DFT results

* CuAu-type InGaAs<sub>2</sub>, under 3 GPa: LDA average volume per atom 23.8 Å³/atom
* NiCu<sub>5</sub>Al<sub>2</sub> [R-3m], (11-20) in-plane biaxial strain of -1%: WC average volume per atom 11.7 Å³/atom
* Nb<sub>2</sub>C [P-3m1], under 12 GPa: LAK average volume per atom 13.8 Å³/atom
* La2TiO5 [Pnma]: r²SCAN average volume per atom 15.5 Å³/atom [lab value: volume 15.32 Å³/atom (diffraction)]